DFT results

Formula  Symmetry  System  Method  Remark  Result  experiment
Ge2N2O(010)  Cmc21, #36  slab thickness = 11.7 Å  HSE06@PBE  -  ionization potential 7.51 eV  -
GeCSi6  Cm, #8  -  PET-MAD-S 1.6 (machine-learned potential)  -  cell volume per atom 17.8 Å³ per atom  -
Mg2Ge3O8  C2/m, #12  -  r2SCAN  -  electron effective mass 0.34 m_0  -
MnS (manganese monosulfide)  R-3m, #166  neutral N interstitial (N_i), 28-atom simulation cell  LDA  -  calculated maximum gap around the Fermi energy 0.336 eV; calculated highest occupied to lowest unoccupied eigenvalue gap 0.000 eV  -
TiTaSi2  R-3m, #166  -  PBEsol  -  lattice constant a 3.567 angstrom; c-axis lattice parameter 17.70 angstrom; crystal density 7.277 g/cm^3; average nearest-neighbor distance ⟨dNN⟩ 2.523 angstrom; min. internuclear distance 2.512 angstrom  -
ordered Mg0.4Cd0.2Zn0.4O  Cm, #8  neutral vacancy on the Mg sublattice (VMg) (site 2 of 2), 30-atom simulation cell  PBEsol  -  net spin magnetisation per cell 2 μB; largest atomic spin magnetic moment 0.262 μB  -
Ga6Se3Te2S  -  neutral Te-on-Se antisite defect (TeSe) (site 1 of 2) in a sheet, 36-site supercell, all Δμ = 0 relative to the elemental phases  SCAN  doubtful: it includes the strain energy of another functional's geometry  formation enthalpy 0.54 eV  -
Ti2CO  R-3m, #166  -  PBEsol  -  bulk elastic modulus 243 GPa  -
ordered Sc0.5Al0.5N  C2/m, #12  Ge on the N site (GeN) (next to 4 Al and 2 Sc), site fraction 1/16  PBE  doubtful  net spin magnetisation per cell 0.332 μB; largest atomic spin magnetic moment 0.177 μB  -
SnSi2(110)  Imma, #74  3.9 Å thick hydrogen-passivated film  PBE  -  EA 2.77 eV  -
GeSb2Se2Te2  R3m, #160  sheet, 1L nanosheet  LDA  -  heat of formation -0.08 eV per atom  -
kotulskite (PdTe)  P63/mmc  (11-20) surface, 4.2 Å film  MACE-MPA-0 (machine-learned potential)  -  surface energy 0.33 J m-2  -
zinc-blende aluminium phosphide  -  Ge on the P site (GeP), site fraction 1/16  PBE  -  lattice constant a 5.525 angstrom; ⟨d⟩ from the doped site to its 4 NNs 2.455 angstrom; volume change per atom 1.055 %  -
MoN  P63/mmc  neutral Mo vacancy (site 2 of 2), 32-atom cell  LDA  doubtful: the average over energy may be far from the value at the Fermi level itself, and can even change the other way  electronic density of states near the Fermi level (within about 0.4 eV) 0.403 states/eV per atom  -
ZnIr2Si2(0001)  P-3m1, #164  slab thickness = 16.5 Å  rev-vdW-DF2  -  electronic density of states near the Fermi level (within about 0.2 eV) 0.355 states/eV per atom  -
NiPt2Pd3SiGe2  Pm, #6  -  revTPSS  doubtful: it includes the strain energy of another functional's geometry  mixing enthalpy with respect to Pm Pd3Pt2NiGe3 and Pm Pd3Pt2NiSi3 3.950 meV/atom  -
wurtzite cadmium telluride(11-20)  -  slab thickness = 6.9 Å  r2SCAN  -  average nearest-neighbor distance ⟨dNN⟩ 2.787 angstrom; geometric slab thickness excluding atomic radii 4.986 angstrom; min. internuclear distance 2.765 angstrom  -
In3GaSe4  Cm  -  MACE-MPA-0+D3(BJ) (machine-learned potential)  -  VRH shear modulus G 15.58 GPa; Young's modulus (Voigt–Reuss–Hill average) 39.46 GPa; Poisson's ratio from the Hill-averaged bulk and shear moduli 0.266  -
Na2MoO4 (sodium molybdate)  Fd-3m, #227  -  r2SCAN  -  average ε∞ 2.806; isotropically averaged refractive index n(λ → ∞) 1.675; optical anisotropy Δn (ne − no) 0.000  refractive index 1.714 (powder, at 589 nm, grain immersion)
GeCrTe3  R-3, #148  neutral Cr interstitial (Cr_i), 30-site supercell, all Δμ = 0 relative to the elemental phases  PET-OMat-S (machine-learned potential)  doubtful: it includes the strain energy of another functional's geometry  formation enthalpy 0.88 eV  -
Pb3La4  I-43d, #220  Ga on the Pb site (GaPb), site fraction 1/12  rev-vdW-DF2  -  ΔE_sub 0.56 eV  -
ordered InTe0.5Se0.5  R3m, #160  I on the Se site (ISe), site fraction 1/7  PBE+D3(BJ)  -  lattice constant a 4.230 angstrom; c-axis lattice parameter 25.51 angstrom; ⟨d⟩ from the doped site to its 3 NNs 3.043 angstrom; volume change per atom 1.890 %  -
beta-GaS  P63/mmc  sheet, 4 layers  PBE0@PBE  -  ionization potential 6.55 eV  GaS (P63/mmc): ionisation energy 6.5 eV (ultraviolet photoemission in ultrahigh vacuum)
ordered Cs0.25K0.25Na0.5  P4/mmm, #123  -  MACE-MPA-0 (machine-learned potential)  -  heat of formation 0.03 eV per atom  -